Calculated properties

With vdW-DF3-opt1, we obtain for Ag3NbS2TeSe [Cm] (+2% (001) biaxial strain, out-of-plane dimension fixed) a calculated direct gap Eg,dir of 1.691 eV.
With PET-MAD-S 1.6 (machine-learned potential), we obtain for AcKSe2 [R-3m] (ε_biax = -1% in the (0001) plane) an E_strained − E_unstrained of 1.626 meV per atom and a mean biaxial stress (tension positive) of -0.778 GPa.
With DFT (LDA), we obtain for MgZn7S2O6 [P3m1] a V/N of 13.1 Å³ per atom.
With HSEsol, we obtain for Mg3CdSSeTe2 [Cm] (under an applied pressure of 2 GPa) a calculated electronic band gap of 2.35 eV.
With HSE12s, we obtain for LaRhPt [Imma] a density of states N(E) averaged over approximately EF ± 0.2 eV of 0.583 states/eV per atom.
Experiment gives CdTe (F-43m) at ambient pressure a thermal conductivity of 7.5 W/(m K) (300 K). Experiment gives CdTe (cubic, F-43m) at ambient pressure a thermal conductivity of 6.3 W/(m K) (300 K). Experiment gives CdTe (zincblende, F-43m) at ambient pressure a thermal conductivity of 0.06 W/(cm K). With DFT-r2SCAN, we obtain for wurtzite CdTe (under an applied pressure of 4 GPa) (remark: doubtful: two programs disagree under PBEsol) a direction-averaged lattice contribution to the thermal conductivity at room temperature of 2.338 W m⁻¹ K⁻¹, a lattice thermal conductivity perpendicular to the c axis at room temperature of 2.162 W m⁻¹ K⁻¹, a c-axis κ_lat at room temperature of 2.689 W m⁻¹ K⁻¹ and a κl,avg (300 K, no isotope scattering) of 2.358 W m⁻¹ K⁻¹.
With DFT-r2SCAN, we obtain for Ta2NbAsP2 [Amm2] (-2% axial strain in the [001] direction) a lowest ω_opt(Γ) (< 0 if imaginary) of 136.7 cm⁻¹.
Calculations on Hf4ZnSnO2 [P-6m2] with DFT-HSE06 yield a density of states N(E) averaged over approximately EF ± 0.2 eV of 0.484 states/eV per atom.
With PET-OMat-S (machine-learned potential), we obtain for LiMoOsAl [F-43m] a lowest ω_opt(Γ) (< 0 if imaginary) of 178.7 cm⁻¹.
With r2SCAN+D3(BJ)-ATM, we obtain for MgZr2In3 [P4/mmm] a V/N of 21.8 Å³ per atom.
Calculations on CsPSSe2 [Immm] with DFT-HSE06 yield a lowest ω_opt(Γ) (< 0 if imaginary) of 28.97 cm⁻¹.
With SevenNet-l3i5 (machine-learned potential), we obtain for KAg2Cl3 [Immm] an enthalpy of formation of -0.98 eV atom⁻¹.